| crystal | symmetry | case | observed | functional | remark | result |
|---|---|---|---|---|---|---|
| HfNb3O8 | Immm | -0.8% biaxial strain parallel to (001) | - | DFT (r2SCAN) | - | density of states within about 0.4 eV of the Fermi energy 0.401 states/eV per atom; strain energy per atom 2.925 meV/atom; mean biaxial stress (tension positive) -4.944 GPa |
| InGaS2 | P-6m2 | +1.5% biaxial strain parallel to (0001) | - | optB88-vdW | - | calculated minimum direct energy gap 0.442 eV |
| TaV2 | Fd-3m | on the lattice of ZrV2 | - | RPBE | - | DOS at EF 2.026 states/eV per atom |
| trigonal BaSi2 | P-3m1 | - | volume = 25.20 Å³/atom (diffraction) | DFT (r2SCAN) | - | volume 25.6 Å³ per atom |
| InSe | - | sheet, -2% biaxial strain in its plane | - | PET-OMat-S (machine-learned potential) | without LO-TO splitting | top zone-centre optical mode 222 1/cm |
| YIn3 | Pm-3m | external pressure of 10 GPa | - | PET-OMAD-S (machine-learned potential) | without LO-TO splitting | top zone-centre optical mode 203 1/cm |
| CsOs2O6 | Fd-3m | +3% biaxial strain parallel to (001) | unstrained CsOs2O6 (β-pyrochlore, Fd-3m): band gap = 0 eV (a metal, no gap) | DFT (r2SCAN) | - | calculated Eg 0.00 eV |
| hexagonal-diamond Ge | P63/mmc | +0.5% uniaxial strain along [11-20] | - | PET-MAD-S 1.6 (machine-learned potential) | - | lowest zone-centre optic mode frequency (negative when imaginary) 60.27 1/cm |
| B7N2P3As2 | Imm2 | - | - | DFT-PBEsol | - | Debye temperature ΘD from the average sound velocity 935.9 K |
| cesium peroxide (CsO) | Immm | - | - | DFT-PBE | - | maximum first-shell bond length around cesium 3.200 angstrom |
| Y2C2IBr | - | sheet | - | DFT-PBE | doubtful | workfunction 4.55 eV |
| CsInTe3 | P21/c | - | - | WC | - | calculated Eg 1.04 eV |
| Pt3SSe3Te2 | P3m1 | +1% biaxial strain parallel to (0001) | - | PBE+D3(BJ) | - | strain energy per atom 2.169 meV/atom; mean biaxial stress (tension positive) 1.688 GPa |
| boron phosphide (BP) | P63/mmc | - | BP (F-43m): volume = 11.68 Å³/atom (diffraction) | rev-vdW-DF2 | - | volume 15.8 Å³ per atom |
| KEuHfNbO6 | F-43m | - | - | DFT-PBEsol | - | volumetric mass density 7.016 g/cc; average nearest-neighbor distance ⟨dNN⟩ 2.165 angstrom; lattice constant a 8.086 angstrom; mean Nb-site bond distance (CN = 6) 1.982 angstrom |
| ZrNbCN | P4/mmm | +3.6% biaxial strain in the (001) plane, other dimensions held | - | PET-OMat-S (machine-learned potential) | - | strain energy per atom 57.73 meV/atom; mean biaxial stress (tension positive) 19.66 GPa |